crystal; space group; case; method; cell volume per atom [Å³ per atom]; experiment
Cu2Co9O11; I-4m2; -; r²SCAN+U; 11.7; -
Cu3KS2; #164; no spin; PBE; 24.7; Cu3KS2 (C2/m): volume = 18.23 Å³/atom (diffraction)
Hf2TiO6; P21/c; -; HSE06; 11.1; -
La2LuSi2; #127; -; r2SCAN; 26.3; -
GaMnV2; #216; -; PBE; 13.0; -
AsCd3Cl3; #62; -; r²SCAN+rVV10; 26.7; volume = 26.93 Å³/atom (diffraction)
1T'-tantalum ditelluride; #12; -; PBE; 28.0; volume = 26.32 Å³/atom (diffraction)
B3Cd5FO9; #8; -; r²SCANh; 11.9; volume = 12.13 Å³/atom (293 K, diffraction)